1. RbCrSe₂ (R3m): DFT (r2SCAN) elastic stiffness constant C44 27.14 GPa, largest local spin magnetic moment μ_spin 3.137 μB, VRH Poisson's ratio 0.244, longitudinal wave speed c_L in a polycrystal 4.210 km/s, polycrystalline shear wave velocity 2.449 km/s, elastic Debye temperature θ_D 277.1 K
2. SrCu₂O₂ (I4₁/amd): HISS theoretical maximum gap around the Fermi energy 3.767 eV, theoretical gap between the highest occupied and lowest unoccupied levels 3.767 eV [experiment: band gap 3.3 eV (298 K)]
3. V₂PdAuS₄ (P-3m1), Mn_V defect, 1 in 8: DFT (PBEsol) DOS within ~0.4 eV of E_F 0.406 states/eV per atom
4. RbK₂I₃(11-20) surface (P-3m1), 12.6 Å film: WC theoretical minimum vertical band gap 3.606 eV
5. D022 TaAl3 (I4/mmm), Bi substituting for Al (site 1 of 2), 1 in 27: DFT (PBEsol) DOS within ~0.4 eV of E_F 0.280 states/eV per atom
6. SrRh₂(10-10) surface (P6₃/mmc), 4.7 Å film: r2SCAN+SOC (remark: doubtful: it includes the strain energy of another functional's geometry) surface energy per unit area 1.11 J m⁻²
7. MgSc₃Pt₂ (Pmc2₁), Pt_Mg× defect, 24-atom cell, from the pure elements: DFT (r2SCAN) defect formation energy -0.46 eV
8. Co2Pt2Ni3 (R-3m): r2SCAN+rVV10 net magnetic moment μ 0.98 μ_B/atom
9. NbPt₅Pd₂ (I4/mmm), Ta_Nb defect, 1 in 5: PBEsol+DMFT maximum dynamically screened moment of a d shell in the paramagnetic state 0.046 μB, largest instantaneous d-shell moment m_inst 1.692 μB
10. Ti₂Ni₅Pd (I4/mmm): RPA@r2SCAN formation energy referenced to the Pm-3m phases of TiPd₃ and TiNi₃ 31.68 meV/atom
11. CsHgBrI2 (P21/m): r2SCAN+D4 m_e* 0.57 m_e
12. SrCaNb₂O₆ (I-42m): DFT (r2SCAN) a 5.613 Å, unit cell dimension c 8.085 Å, mass density 5.338 g/cm^3, average nearest-neighbor distance ⟨d_NN⟩ 2.132 Å, shortest interatomic distance 2.021 Å
13. VNiGa(11-20) surface (P6₃/mmc), 4.1 Å film: hybrid DFT (HSE06) (remark: doubtful: it includes the strain energy of another functional's geometry) surface energy per unit area 1.79 J m⁻²
14. Au₄Al₃ (I4/mmm): DFT (PBEsol) E_f -0.40 eV per atom
15. Cu₄ZnCdSi₂S₄Se₄ (P1): SCAN+rVV10 (remark: doubtful: it includes the strain energy of another functional's geometry) E_f -0.55 eV per atom
16. HgZn₂S₂Se(11-20) surface (P3m1), 4.0 Å film: hybrid DFT (HSE06) surface energy per unit area 0.23 J m⁻²
17. Ge₉C(100) surface (Imm2), 3.8 Å film: vdW-DF2 IP 5.18 eV
18. Nb₃Ru₄Cu (I4/mmm): r2SCAN+rVV10+SOC DOS within ~0.2 eV of E_F 0.288 states/eV per atom
19. MgLaZn₂In (I-4m2), La_In× defect, 25-atom cell, from the pure elements: PET-MAD-S 1.6 (machine-learned potential) defect formation energy 1.88 eV
20. Mo₉NiSi₆ (C2): SOGGA11 DOS within ~0.4 eV of E_F 0.627 states/eV per atom
21. CrGaB₂O₆ (R-3): DFT (r2SCAN) a 4.584 Å, unit cell dimension c 14.24 Å
22. Zr₅Ti₄Ir₄(101) surface (I4/m), 11.9 Å film: DFT (PBEsol) DOS within ~0.2 eV of E_F 1.169 states/eV per atom
23. Hf5Rh4Cu (P4/mmm), neutral Cu vacancy, 40-atom cell: DFT (r2SCAN) DOS within ~0.4 eV of E_F 0.773 states/eV per atom
24. TaWMo₃N₅ (P3m1), Ta_W× defect, 40-atom cell, from the pure elements: DFT (LDA) (remark: doubtful: it includes the strain energy of another functional's geometry) defect formation energy -2.18 eV
25. RbTiSe₂(001) surface (C2/c), 5.5 Å film: DFT (r2SCAN) IP 4.37 eV
26. Nb₂O₃ (niobium(III) oxide) (C2/c), (001)-oriented surface, 9.2 Å film: hybrid DFT (HSE06) workfunction 4.16 eV
27. TaNbSnO₆ (C2): DFT (PBEsol) E_f -2.51 eV per atom
28. Ti5MnIr6 (P2/m), V substituting for Ti (next to 8 Ir and 4 Ti), 1 in 10: DFT (r2SCAN) (remark: not the ground state) DOS within ~0.4 eV of E_F 0.530 states/eV per atom, spin polarization around the Fermi energy -0.57 %, net μ_spin per cell 10.33 μB, largest local spin magnetic moment μ_spin 3.976 μB
29. K₂Li₂PbO₄ (C2/m), Fᵢ× defect, 27-atom cell: hybrid DFT (HSE06) theoretical gap between the highest occupied and lowest unoccupied levels 2.659 eV, net μ_spin per cell 1 μB, largest local spin magnetic moment μ_spin 0.706 μB
30. Ba₂ScBiO₆ (R-3): hybrid DFT (HSE06) theoretical band gap 3.45 eV
31. TiRuO₃ (P2₁/m), Cd_Ti defect, 1 in 8: DFT (PBEsol) net μ_spin per cell 2 μB, largest local spin magnetic moment μ_spin 0.791 μB
32. HfSe₃ (hafnium triselenide) (P2₁/m): rVV10 mass density 7.067 g/cm^3, average nearest-neighbor distance ⟨d_NN⟩ 2.588 Å, a 5.475 Å, b-axis length 3.773 Å, unit cell dimension c 9.525 Å, β angle of the conventional unit cell 97.21 degrees [experiment: a = 5.379 Å (295 K, powder X-ray diffraction, on the paper's own axes)]